Simulation summary

compound	symmetry	case	theory	remark	result	measured
Mo2S3Te	P3m1	-0.5% uniaxial strain along [11-20]	LDA	-	average volume per atom 18.6 Å³ per atom	-
defect chalcopyrite CdGa2Te4	-	-1% biaxial strain in the (100) plane	PBEsol	doubtful	conduction-band effective mass 0.30 m_0	-
Ti7IrSi8	Pm	+1% biaxial strain in the (001) plane, other dimensions held	MACE-MPA-0 (machine-learned potential)	-	energy difference ΔE with respect to the unstrained lattice 3.022 meV atom⁻¹; average in-plane stress (σxx + σyy)/2 (tensile > 0) 3.259 GPa	-
As4CSr2Zr	C2/m	-	PET-MAD-S 1.6 (machine-learned potential)	-	lowest ω_opt(Γ) (< 0 if imaginary) -370.1 cm-1	-
C2Ge2Si3Sn	Pmm2	-1.5% uniaxial strain along [010]	PBEsol	-	unit-cell parameter a 3.193 Å; cell parameter along the b axis 3.725 Å; cell length c 10.87 Å; mass density 4.779 g/cm3; average distance from each atom to its closest neighbor 2.065 Å; shortest center-to-vertex distance in the Ge coordination polyhedron 2.349 Å	-
Co3Fe2Ni2Pd	Pmm2	-	PBE	-	longest center-to-vertex distance in the Co coordination polyhedron 2.610 Å	-
AlCo	Pm-3m	on the lattice of RuAl	LDA (VWN)	-	density of electronic states g(E) within roughly 0.2 eV on either side of the Fermi level 0.594 states/eV per atom; average vF 2.742 10⁵ m/s; maximum local spin moment 0.000 μ_B	-
Cu2InO4Sc	C2/m	-	PBEsol	-	heat of formation -1.79 eV atom⁻¹	-
CaF4Sr	R-3m	+3% biaxial strain in the (0001) plane, other dimensions held	PBE+SOC	-	theoretical VBM–CBM gap 6.74 eV	-
FeMnNiPt	Pmmm	+1.2% biaxial strain in the (001) plane	LDA	-	average volume per atom 11.9 Å³ per atom	-
GeN8PbSi3Sn	Pm	-2% biaxial strain in the (001) plane	optB88-vdW	-	theoretical minimum direct band gap 1.152 eV	-
IrCo3	Pm-3m	-	SCAN	-	density of electronic states g(E) within roughly 0.2 eV on either side of the Fermi level 0.784 states/eV per atom; average vF 4.300 10⁵ m/s; spin polarisation of the electronic states near the Fermi level -29.77 %; maximum local spin moment 1.958 μ_B	-
Mg5S4Te	R-3m	-	PBEsol	doubtful: the gap is so narrow that the bands may be crossed or inverted	theoretical VBM–CBM gap 0.07 eV	-
Al2NP	R3m	+1% uniaxial strain along [1-100]	r²SCAN	-	lowest ω_opt(Γ) (< 0 if imaginary) 162.5 cm-1	-
GeRu	F-43m	-	MACE-MPA-0 (machine-learned potential)	-	average volume per atom 20.9 Å³ per atom	-
Ta2Al3C4	P63/mmc	+2% uniaxial strain along [1-100]	PBEsol	-	density of electronic states g(E) within roughly 0.4 eV on either side of the Fermi level 0.140 states/eV per atom; energy difference ΔE with respect to the unstrained lattice 4.954 meV atom⁻¹; σ_uniaxial (tensile > 0) 7.007 GPa	-
PdSn4	Ccce	-	PBEsol	-	heat of formation -0.28 eV atom⁻¹	formation enthalpy -135 kJ/mol
LaO3Y	P3m1	+1.5% uniaxial strain along [0001], other dimensions held	PBEsol	doubtful	direction-averaged hole mass mh (harmonic mean) 1.121 m_0	-
Fe2OTi4	C2/m	-	PBE	doubtful	density of electronic states g(E) within roughly 0.2 eV on either side of the Fermi level 0.928 states/eV per atom	-
Pd2CuBi	P-6m2	on the lattice of Pd2CuSn	PBEsol	-	average distance from each atom to its closest neighbor 2.590 Å; mean distance between the bismuth site and the 6 closest atoms 2.657 Å	-
γ-BrCu	-	-	PBEsol	-	theoretical VBM–CBM gap 0.44 eV	band gap 3.0 eV (zincblende, direct, approximate)
B20 MnSi	-	+2.4% uniaxial strain along [110]	PBEsol	-	density of electronic states g(E) within roughly 0.2 eV on either side of the Fermi level 0.675 states/eV per atom; spin polarisation of the electronic states near the Fermi level -41.61 %; maximum local spin moment 1.014 μ_B; energy difference ΔE with respect to the unstrained lattice 7.051 meV atom⁻¹; σ_uniaxial (tensile > 0) 8.447 GPa	unstrained MnSi (B20, P213): ordered moment 0.4 μB (for Mn, approximate, helical ordered state)
O2Sn	P42/nmc	-	PBEsol	-	theoretical minimum direct band gap 0.995 eV	O2Sn (rutile, P42/mnm): band gap 3.5 eV
BrISn	-	isolated sheet	PBEsol	doubtful	ionization potential (IP) 6.25 eV	-